DFT results

r²SCAN run on A15 niobium-tin [Pm3̄n] finished: volume = 18.6 Å³ per atom; vs measured: volume = 18.49 Å³/atom (diffraction)
r2SCAN+rVV10 run on Ca₄MnSe₅ [I4̄] finished: volume = 32.6 Å³ per atom
r²SCAN run on Ag₂BeGeO₄ [Pc] finished: volume = 11.9 Å³ per atom
r²SCAN run on CaPtSi₃ [I4mm] finished: volume = 17.6 Å³ per atom
r2SCANh run on K₄NaTa₅O₁₅ [Pmm2] finished: volume = 12.5 Å³ per atom
r²SCAN run on La₂Pd₂Al [C2/c] finished: volume = 23.2 Å³ per atom
r²SCAN run on Zr₂Al₃ [Fdd2] finished: volume = 18.6 Å³ per atom
r²SCAN run on Ti₂V₂C₃ [C2/m] finished: volume = 10.8 Å³ per atom